DFT results

Compound  Space group  System  measured  Theory  Remark  Result
rhombohedral Al<sub>7</sub>P<sub>5</sub>As<sub>2</sub>  R3m  -  -  r2SCAN+D3(BJ)  -  theoretical largest energy gap near the Fermi level 1.549 eV; theoretical energy separation between the highest filled and lowest empty states 1.549 eV
hexagonal ordered W<sub>0.5</sub>Mo<sub>0.5</sub>Se<sub>1.5</sub>Te<sub>0.5</sub>  P-6m2  neutral Se vacancy defect (site 1 of 3), supercell size: 48 atoms  -  DD-RSH-CAM  -  theoretical largest energy gap near the Fermi level 0.356 eV; theoretical energy separation between the highest filled and lowest empty states 0.356 eV
monoclinic Ba<sub>2</sub>VO<sub>4</sub>  P2<sub>1</sub>/c  Se incorporated on the O sublattice (site 3 of 4), 1 out of 16  -  B3PW91  doubtful  theoretical largest energy gap near the Fermi level 2.297 eV
orthorhombic Bi<sub>3</sub>NbO<sub>7</sub>  C222<sub>1</sub>  -  -  PBEsol  -  theoretical largest energy gap near the Fermi level 1.999 eV; theoretical energy separation between the highest filled and lowest empty states 1.999 eV
LiNbO3-type ZnTiO3  R3c  Mg substituting for Ti, 25% Mg  undoped ZnTiO3 (R-3): band gap = 3.06 eV  SCAN0  -  theoretical largest energy gap near the Fermi level 3.102 eV; total magnetization of the cell 2 μB; largest local magnetic moment (spin contribution) 0.489 μB
wurtzite-stannite Ag2ZnGeS4  -  Hg-for-Zn substitution (HgZn), 1 of 4 replaced  undoped Ag2ZnGeS4 (phase not stated): band gap = 2.5 eV (powder)  HSE06  -  theoretical largest energy gap near the Fermi level 1.761 eV; theoretical energy separation between the highest filled and lowest empty states 1.761 eV
monoclinic ordered In<sub>0.75</sub>Ga<sub>0.25</sub>As  Pm  P incorporated on the As sublattice (site 4 of 4), 1 out of 16  undoped In0.75Ga0.25As (alloy, F-43m): band gap = 0.57 eV (13 K, photoluminescence)  HSE06  -  theoretical largest energy gap near the Fermi level 0.476 eV; theoretical energy separation between the highest filled and lowest empty states 0.476 eV
tetragonal Rb<sub>2</sub>CrF<sub>5</sub>  P4/mmm  neutral interstitial F, supercell size: 32 atoms  -  v2-sregTM  -  theoretical largest energy gap near the Fermi level 2.023 eV; theoretical energy separation between the highest filled and lowest empty states 0.000 eV
monoclinic ordered Ga<sub>0.5</sub>Al<sub>0.5</sub>As<sub>0.125</sub>Sb<sub>0.875</sub>  Cm  -  -  r²SCAN  -  theoretical largest energy gap near the Fermi level 0.683 eV; theoretical energy separation between the highest filled and lowest empty states 0.683 eV
X1-Gd<sub>2</sub>SiO<sub>5</sub>  -  Nd incorporated on the Gd sublattice (9-fold site), 1 out of 8  undoped Gd2SiO5 (monoclinic, P21/c): band gap = 5.95 eV (single crystal)  HSE06  doubtful  theoretical largest energy gap near the Fermi level 5.813 eV
RbCrO3Cl  P21/c  neutral O interstitial, 24-atom cell  -  PBEsol  -  theoretical largest energy gap near the Fermi level 2.334 eV; theoretical energy separation between the highest filled and lowest empty states 2.334 eV
trigonal In<sub>5</sub>GaP<sub>5</sub>As  P3m1  neutral Ga vacancy defect, supercell size: 48 atoms  -  r²SCAN  doubtful: the moment doesn't fit the electron count, so bands are partly filled on this k-mesh  theoretical largest energy gap near the Fermi level 0.430 eV; theoretical energy separation between the highest filled and lowest empty states 0.000 eV
monoclinic ordered YSc<sub>1.5</sub>In<sub>0.5</sub>N<sub>3</sub>  P2/m  -  -  DD-RSH-CAM  -  theoretical largest energy gap near the Fermi level 1.741 eV; theoretical energy separation between the highest filled and lowest empty states 1.741 eV
trigonal BiSb<sub>5</sub>Te<sub>9</sub>  P3m1  -  -  HSE06+D3(BJ)  -  theoretical largest energy gap near the Fermi level 0.504 eV; theoretical energy separation between the highest filled and lowest empty states 0.504 eV
FrBrCl3  P1  -  -  HSE06  -  theoretical largest energy gap near the Fermi level 3.700 eV; theoretical energy separation between the highest filled and lowest empty states 3.700 eV
trigonal Zr<sub>2</sub>Pt<sub>3</sub>S<sub>5</sub>Se<sub>5</sub>  P3m1  I incorporated on the Se sublattice (site 5 of 5), 1 out of 15  -  SCAN+rVV10  -  theoretical largest energy gap near the Fermi level 0.330 eV; theoretical energy separation between the highest filled and lowest empty states 0.000 eV
monoclinic ordered In<sub>0.6</sub>Ga<sub>0.4</sub>P  C2  -  -  r2SCAN-L  -  theoretical largest energy gap near the Fermi level 1.235 eV; theoretical energy separation between the highest filled and lowest empty states 1.235 eV
AgFeZr2F11  C2/m  Lu substituting for Zr, 1 in 4  -  r2SCAN+rVV10  -  theoretical largest energy gap near the Fermi level 0.993 eV; theoretical energy separation between the highest filled and lowest empty states 0.000 eV
zincblende ZnSe  -  Si incorporated on the Se sublattice, 1 out of 16  undoped ZnSe (F-43m): band gap = 2.7 eV (bulk)  PBEsol  doubtful: the moment doesn't fit the electron count, so bands are partly filled on this k-mesh  theoretical largest energy gap near the Fermi level 0.806 eV; theoretical energy separation between the highest filled and lowest empty states 0.000 eV
cubic K<sub>3</sub>Bi  Fm-3m  Sb incorporated on the Bi sublattice, 1 out of 8  -  HSE06  -  theoretical largest energy gap near the Fermi level 0.740 eV; theoretical energy separation between the highest filled and lowest empty states 0.740 eV
orthorhombic CuCrO<sub>2</sub>  Cmcm  Cd incorporated on the Cu sublattice, 1 out of 8  undoped CuCrO2 (R-3m): band gap = 3.2 eV  r²SCAN  -  theoretical largest energy gap near the Fermi level 1.065 eV; theoretical energy separation between the highest filled and lowest empty states 0.000 eV
trigonal Ba<sub>5</sub>Cr<sub>5</sub>O<sub>14</sub>  P-3m1  -  -  PBEsol0  not the ground state; doubtful  theoretical largest energy gap near the Fermi level 2.530 eV
rhombohedral Bi<sub>2</sub>Se<sub>3</sub>  R-3c  neutral interstitial O, supercell size: 30 atoms  undoped Bi2Se3 (tetradymite, R-3m): band gap = 0.27 eV (298 K)  PBEsol  -  theoretical largest energy gap near the Fermi level 0.617 eV; theoretical energy separation between the highest filled and lowest empty states 0.617 eV
MgCd3Se4  P-43m  -  -  HSE06  -  theoretical largest energy gap near the Fermi level 1.980 eV; theoretical energy separation between the highest filled and lowest empty states 1.980 eV